DFT results

compound  symmetry  system  functional  remark  result  observed
CsRb$_{5}$Cl$_{2}$Br$_{4}$  No. 12  -  LDA  -  hole mass (harmonic mean over directions) 1.676 m_e  -
TiSi$_{2}$  No. 11  -  vdW-DF  -  density of states within about 0.4 eV of the Fermi level 0.287 states/eV per atom  -
Ag$_{2}$SiS$_{3}$  No. 9  -1% uniaxial strain along [010]  PBEsol  doubtful  mean electronic relative permittivity 7.628; long-wavelength refractive index (mean over directions) 2.762  -
Pt$_{6}$AlGe  No. 121  -  r2SCAN  -  volume 15.0 Å³ per atom  -
Ca$_{2}$NiAuN  No. 123  -  PBEsol  -  computed band gap 0.00 eV  -
IrNiGe$_{2}$  No. 26  -  PBEsol  -  energy of formation -0.36 eV per atom  -
CsLiZnO$_{2}$  No. 119  -  PBEsol  without LO-TO splitting  top optical phonon 499 cm⁻¹  -
GaAl$_{2}$N$_{2}$As  No. 4  -  N12  -  energy of formation -0.59 eV per atom  -
CdIn$_{2}$S$_{4}$  No. 121  -  r²SCAN+SOC  -  computed smallest direct gap 1.783 eV  CdIn2S4 (Fd-3m): smallest direct gap 2.5 eV (300 K, reflectivity)
ordered Mg$_{0.2}$Zn$_{0.8}$O  No. 139  +0.75% biaxial strain in the (100) plane  r2SCAN  -  computed smallest direct gap 3.008 eV  Mg0.2Zn0.8O (alloy, Fm-3m): smallest direct gap 4.73 eV (film, abstract says band gap)
Na4Se3S  P3m1  -  r2SCAN  -  mean electron mass 0.37 electron masses  -
Ba$_{4}$PtP  No. 10  -  r2SCAN  -  volume 48.8 Å³ per atom  -